DFT results

* germanium monotelluride (space group Cmcm, #63): r2SCAN+rVV10 volume 31 Å³/atom [experiment: GeTe (Fm-3m): volume = 27.16 Å³/atom (diffraction)]
* (NH₄)₄P₄O₁₂ (space group Cmce, #64): r2SCAN+rVV10 magnetic moment 0.0 μB/atom
* thallium gallium telluride (space group P2₁/c, #14), nonmagnetic calculation: r2SCAN+rVV10 formation energy -0.4 eV/atom
* BiGeRuO₇ (space group C222₁, #20): r2SCAN+rVV10 density 6.24 g/cm³, energy above competing phases 81 meV/atom, cohesive energy 4.57 eV/atom